Simulation summary

crystal; symmetry; measured; method; remark; net magnetization [Bohr magnetons per atom]
orthorhombic YOsSi; Pnma; -; DFT-r2SCAN; -; 0.00
HP-Bi2O3; P31c; -; DFT-r2SCAN; -; 0.00
monoclinic Fe7Al3; C2/m; -; r²SCAN+rVV10; -; 1.71
PbCu2O2; C2/c; -; r²SCANh; -; 0.00
FeCo3Al2; P-3m1; -; DFT-r2SCAN; -; 0.85
AlHf4N3; P63/mmc; -; DFT-r2SCAN; -; 0.00
monoclinic Sc5AsSe5; C2/m; -; DFT-r2SCAN; -; 0.00
Sc2TaOs3; Cmmm; -; DFT-r2SCAN; -; 0.00
tetragonal Fe4Ni5; I4/mmm; -; DFT-r2SCAN; -; 1.73
trigonal Ba8Nb7O24; P3m1; -; DFT-r2SCAN; the magnetic order is undecided; 0.01
hexagonal LaAuCd; P-62m; -; DFT-r2SCAN; -; 0.00
monoclinic Mn5C2; C2/c; -; DFT-r2SCAN; -; 0.18
rhombohedral CaGeSe2; R-3m; -; r²SCAN+rVV10; -; 0.00
orthorhombic Sc5Ge2Se2; Cmce; -; DFT-r2SCAN; -; 0.26
NaAgCl4; P21/c; -; r²SCAN+rVV10; -; 0.00
hexagonal Zn4Al2O7; P6_3/mmc; -; DFT-r2SCAN; -; 0.00
Sr2Ir2Cu; Immm; -; DFT-r2SCAN; -; 0.00
cubic Hf2Co; Fd-3m; -; DFT-r2SCAN; -; 0.00
trigonal Y3C2; P-3m1; -; r²SCAN+rVV10; -; 0.00
monoclinic InSbBr6; C2; -; r²SCAN+rVV10; -; 0.00
rhombohedral Bi2GeS4; R-3m; -; r²SCAN+rVV10; -; 0.00
orthorhombic Ac3S4; Cmmm; -; DFT-r2SCAN; -; 0.00
half-Heusler ZrCoSb; F-43m; -; DFT-r2SCAN; -; 0.00
orthorhombic ZrTiN; Pmmn; -; DFT-r2SCAN; -; 0.00
tetragonal MnAu4; I4/m; net moment = 0.82 μB/atom (at 4 K, by SQUID magnetometry, on a polycrystal); DFT-r2SCAN; -; 0.87
tetragonal IrGa4Al; I4/mcm; -; DFT-r2SCAN; -; 0.00
baddeleyite-type HfO2; -; -; DFT-HSE06; -; 0.00
BaCaBr4; P2/c; -; r²SCAN+rVV10; -; 0.00
Sc4SnS2; R-3m; -; DFT-r2SCAN; -; 0.00
rhombohedral Sc3Se2S2; R-3m; -; DFT-r2SCAN; -; 0.00
orthorhombic Mg2MnTiO5; Ima2; -; r²SCAN+U; -; 0.00
Cu2GaAlS4; I-4; -; DFT-HSE06; -; 0.00